Compound; Symmetry; System; lab value; Method; Remark; Result
In3PSb2; Imm2; -; -; DFT-PBEsol; without LO-TO splitting; highest phonon wavenumber at q = 0 (without LO–TO splitting) 300 cm-1
aluminum nitride; -; applied [1-100]–[0001] shear of +1.12%; -; PET-OMat-S (machine-learned potential); -; "total energy per atom referenced to zero strain 0.489 meV/atom; τ_shear 1.284 GPa"
ThCr2Si2-type Pd2LaAs2; -; (001) in-plane biaxial strain of +1.5%; unstrained Pd2LaAs2 (ThCr2Si2 type, collapsed tetragonal, I4/mmm): band gap 0 eV (a metal, no gap); AM05; -; calculated band gap Eg 0.0 eV
rhombohedral WSSe; R3m; -; -; PBE+D3(BJ); -; ΔHf -0.8 eV per atom
rhombohedral Ti2Hf2N3; R3m; -; -; DFT-PBEsol; -; "D_calc 10.02 g/cm³; mean nearest-neighbour (NN) spacing 2.152 Å; lattice constant a 3.054 Å; c-axis lattice parameter 30.43 Å; average distance from the Ti site to its 6 nearest neighbors 2.147 Å"
tetragonal hafnium titanate; I-4m2; -; -; DFT-PBEsol; -; average electron effective mass 0.79 mₑ
hexagonal AlTlSiO4; P6_3; -; -; DFT (LDA); -; calculated band gap Eg 4.0 eV
rhombohedral Ga2Se2Te; R3m; -; -; rev-vdW-DF2; -; density of electronic states g(E) within roughly 0.2 eV on either side of the Fermi level 0.303 states/eV per atom
orthorhombic Ti3PtSi4; Amm2; with the lattice vectors of PtNi3Si4; -; DFT-PBEsol; -; density of electronic states g(E) within roughly 0.2 eV on either side of the Fermi level 0.619 states/eV per atom
MoWSe4; -; isolated sheet, uniaxially strained in-plane by +0.75%, normal to a shortest lattice vector; -; MACE-MPA-0 (machine-learned potential); without LO-TO splitting; highest phonon wavenumber at q = 0 (without LO–TO splitting) 315 cm-1
3C-silicon carbide; -; (111) in-plane biaxial strain of +3%; unstrained SiC (F-43m): volume 10.35 Å³/atom (diffraction); GFN1-xTB (tight binding); -; average volume per atom 12 Å^3/atom
quartz-type germanium dioxide; -; -; a = 4.984, c = 5.648 Å (α-quartz type), density 4.23 g/cm³ (trigonal, C8 type); DFT-PBEsol; -; "lattice constant a 4.988 Å; c-axis lattice parameter 5.691 Å; D_calc 4.251 g/cm³; mean nearest-neighbour (NN) spacing 1.752 Å"